[HSE06] magnesium germanium nitride [No. 8]: calculated band-gap energy = 2.77 eV [expt.: MgGeN2 (Pna21): band gap 4.28 eV (film, optical transmittance)]
[LDA] Ag2Li2TiS4 [No. 39] (remark: doubtful: it includes the strain energy of another functional's geometry): formation energy per atom = -0.98 eV per atom
[SevenNet-0 (machine-learned potential)] Mn2FeAl2B2 [No. 65] (remark: doubtful: it relaxed to a cell whose proportions differ from the given one's by over 8%): G_H = 95.41 GPa, Young's modulus E in the Hill approximation = 249.4 GPa, Voigt-Reuss-Hill Poisson ratio ν_VRH = 0.307, longitudinal acoustic velocity (polycrystalline average) = 7.647 km s⁻¹, transverse elastic wave velocity in the polycrystal = 4.035 km s⁻¹, Debye temperature from elastic wave velocities = 628.3 K
[LAK] Mg2ScNbO6 [No. 225]: CBM effective mass = 0.32 m0
[GW (G0W0 from PBE)] titanium monosulphide [No. 187], pressurized to 4 GPa: density of states within about 0.2 eV of the Fermi energy = 0.132 states/eV per atom
[GAM] NaIn2I3 [Immm]: directionally averaged hole effective mass (harmonic mean) = 0.600 m0, G_H = 5.24 GPa, Young's modulus E in the Hill approximation = 13.81 GPa, Voigt-Reuss-Hill Poisson ratio ν_VRH = 0.316, longitudinal acoustic velocity (polycrystalline average) = 2.236 km s⁻¹
[GGA-PBEsol] Y3RuGa3Ge2 [P-62m]: formation energy per atom = -0.79 eV per atom
[MS2] LaB4C4 [No. 187], +1.2% (0001) biaxial strain: volume = 13.2 Å^3/atom
[r²SCAN] niobium gallium carbide [No. 166]: density of states within about 0.2 eV of the Fermi energy = 0.429 states/eV per atom, avg. Fermi velocity v_F = 5.043 10⁵ m/s
[r2SCAN+rVV10] ZrHf3SSe7 [No. 8]: Hf-site bond length averaged over the 6 nearest neighbours = 2.653 angstrom
[WC] Ta2NbB6 [R-3m]: density of states within about 0.2 eV of the Fermi energy = 0.332 states/eV per atom
[PET-OMat-S (machine-learned potential)] ScNbZr6 [No. 187]: G_H = 34.19 GPa, Young's modulus E in the Hill approximation = 91.26 GPa, C11 = 136.1 GPa, C12 = 68.73 GPa, C13 = 62.51 GPa, C33 = 171.9 GPa
[r²SCAN] Li3CoC4 [No. 71] (remark: doubtful: two programs disagree under PBEsol): volume = 10.0 Å^3/atom
[MACE-MPA-0 (machine-learned potential)] LiIr2CuO6 [No. 146]: C44 = 81.22 GPa, Voigt-Reuss-Hill Poisson ratio ν_VRH = 0.361, longitudinal acoustic velocity (polycrystalline average) = 5.267 km s⁻¹, transverse elastic wave velocity in the polycrystal = 2.459 km s⁻¹, Debye temperature from elastic wave velocities = 379.2 K
[LDA] rhombohedral perovskite potassium metaniobate, +2% (10-10) biaxial strain: calculated minimum direct band gap = 3.019 eV
[HSE06] cubic antiperovskite Ca3GeO [No. 221], pressurized to 4 GPa: volume = 19.9 Å^3/atom [expt.: Ca3GeO (Pm-3m) at ambient pressure: volume 21.14 Å³/atom (diffraction)]
[r²SCAN] Sr2Pt6Sn [C2/m]: density of states within about 0.2 eV of the Fermi energy = 0.359 states/eV per atom
[N12] Cd2HfTiO6 [R3], +1.5% uniaxial strain along [0001]: volume = 12.4 Å^3/atom
[r²SCAN] NbRu2Al3 [P4/mmm], +1.12% shear strain between [001] and [100]: calculated band-gap energy = 0.00 eV
[r²SCAN] tetragonal silver indium disulfide, -1% axial strain in the [110] direction: volume = 24.5 Å^3/atom [expt.: unstrained AgInS2 (I-42d): volume 24.16 Å³/atom (diffraction)]
[r2SCAN+D3(BJ)] ZrTeS2 [Pm], +3% biaxial strain in the (001) plane: maximum first-shell S–neighbour separation r_max = 3.324 angstrom, perpendicular strain ε_⊥ along the (001) normal = -2.134 %
[GGA-PBEsol] Li2CrBr4 [No. 12], -0.8% (010) biaxial strain (remark: doubtful: the gap is so narrow that the bands may be inverted): directionally averaged hole effective mass (harmonic mean) = 2.996 m0
[GGA-PBEsol] Co4Ni4N [I4/mmm], +1.2% uniaxial strain along [001]: density of states within about 0.2 eV of the Fermi energy = 1.386 states/eV per atom, electron spin polarization in an energy window around E_F = -60.21 %, max. atomic spin moment m_s = 1.243 μ_B, elastic strain energy = 1.091 meV per atom, uniaxial stress (+ tensile, − compressive) = 3.014 GPa
[GGA-PBEsol] Cr2GaC MAX phase [P63/mmc]: density of states within about 0.2 eV of the Fermi energy = 0.821 states/eV per atom
[HSE06] HfTiZr2O2 [No. 6], Pm configuration, 62% heteroatomic pairs (remark: doubtful: it includes the strain energy of another functional's geometry): energy relative to the Pm ordering with 46% unlike pairs = 4.573 meV per atom
[MACE-MPA-0 (machine-learned potential)] Mg2Ge2As3P [No. 5] (remark: without LO-TO splitting): top zone-centre optical mode = 342 cm-1
[GGA-PBEsol] Ta2MoO8 [No. 35], applied [010]–[001] shear of +6.75% (remark: doubtful: the cells may differ in a second way, such as a distortion that only some of them made, so their differences needn't come from the stated change): CBM effective mass = 0.67 m0
[GGA-PBEsol] YSc3In2N6 [No. 38], -1.2% (001) biaxial strain: volume = 12.0 Å^3/atom
[r²SCAN] MgZrAu [No. 189], lattice fixed to that of MgZrPd: density of states within about 0.2 eV of the Fermi energy = 0.617 states/eV per atom
[GGA-PBEsol] Ca3W2N6 [I4/mmm], +2% biaxial strain in the (001) plane, other dimensions held: density of states within about 0.4 eV of the Fermi energy = 0.094 states/eV per atom, elastic strain energy = 12.95 meV per atom, average in-plane stress (tensile positive) = 7.731 GPa
[r²SCAN] Cr2WCo5 [No. 65] (remark: doubtful): magnetic moment per atom = 0.40 μB per atom
[PET-OMAD-S (machine-learned potential)] MgCdZn4S6 [No. 156]: bulk modulus K = 69 GPa